DFT results

Calculations on NaP₃ (R3̄m) with WC (remark: without LO-TO splitting) yield a highest zone-center phonon frequency of 739 cm-1.

Calculations on Rb6Te2Se (Immm) with GGA-PBEsol yield a density of 3.307 g/cm³, a mean distance to the nearest neighbour of 3.517 Å, a lattice constant a of 5.853 Å, a lattice constant b of 8.292 Å, a lattice constant c of 17.53 Å and a mean distance from Se to its 8 nearest neighbours of 3.498 Å.

With rSCAN, we obtain for Li3Sb (Fm-3m) a mean electron effective mass of 0.35 m_e.

Calculations on hcp ruthenium (P6₃/mmc) with GGA-PBEsol yield a volume of 13.3 Å³/atom. In experiments on it, the volume is 13.55 Å³/atom (diffraction).